DFT results

Within DD-r2SCANH with spin-orbit coupling, BiS<sub>2</sub> (#12) is found to have a theoretical E<sub>gap</sub> of 1.27 eV. In the lab, it shows an optical gap of 1.1 eV (at an unstated temperature, by UV-Vis-NIR spectroscopy). the Ag<sub>3</sub>AuS<sub>2</sub> (02-21) surface (#166) was studied in r2SCAN, where its surface energy σ equals 0.23 J m-2. Within r2SCAN, the (110) surface of BeGeSb2 (I-42d) is found to have a surface energy σ of 0.76 J m-2. Within r2SCAN, TmNiIn<sub>4</sub> (#63) is found to have a modulus of rigidity of 35 GPa and a Young's modulus of 91 GPa. the Fe<sub>4</sub>RhAl<sub>2</sub> (01-18) surface (#166) was studied in r2SCAN, where its work function φ equals 4.12 eV. Within r2SCAN+rVV10, the Ag<sub>8</sub>Cd<sub>4</sub>Ge<sub>3</sub>NbTe<sub>12</sub>Se<sub>4</sub> (31-1) surface (#8) is found to have a surface energy σ of 0.42 J m-2. Within r2SCAN, a neutral O vacancy in CuAsO4 (C2/c) is found to have a total magnetic moment change ΔM upon vacancy formation of 0.00 Bohr magnetons. ErZnAsO (#129) was studied in r2SCAN+rVV10, where its bulk modulus B<sub>0</sub> equals 91 GPa. Within r2SCAN+rVV10, CuAlGeTe<sub>4</sub> (#82) is found to have an atomic volume of 29.2 Å³ per atom. the Hf<sub>2</sub>TaMn<sub>3</sub> (10-10) surface (#194) was studied in r2SCAN+rVV10, where its surface energy σ equals 2.38 J m-2. Within the study of doping limits (r2SCAN+rVV10, against HSE06's band edges), gamma-GaSe (#160) is found to have an n-type Fermi-level limit below E<sub>C</sub> of -0.07 eV and a p-type Fermi-level pinning energy above the valence-band maximum of -1.37 eV. Within revTPSS, Hf<sub>2</sub>Ti<sub>3</sub>N<sub>4</sub> (#164) is found to have a formation energy per atom of -1.66 eV/atom. the BaWTeO<sub>5</sub>F<sub>2</sub> (100) surface (#14) was studied in r2SCAN, where its E<sub>vac</sub> − E<sub>VBM</sub> equals 6.26 eV. Within r2SCAN, Sn(PO<sub>4</sub>)F (#15) is found to have a density of 4.21 g/cm^3, an E<sub>compound</sub> − E<sub>competing</sub> phases of -6 meV per atom and an atomisation energy per atom of 4.99 eV/atom. GdNiBi (#216) was studied in PBEsol, where its formation energy per atom equals -0.72 eV/atom. Within r2SCAN, Sr<sub>3</sub>SiO<sub>5</sub> (#130) is found to have a density of 4.72 g/cm^3, an E<sub>compound</sub> − E<sub>competing</sub> phases of 6 meV per atom and an atomisation energy per atom of 5.91 eV/atom.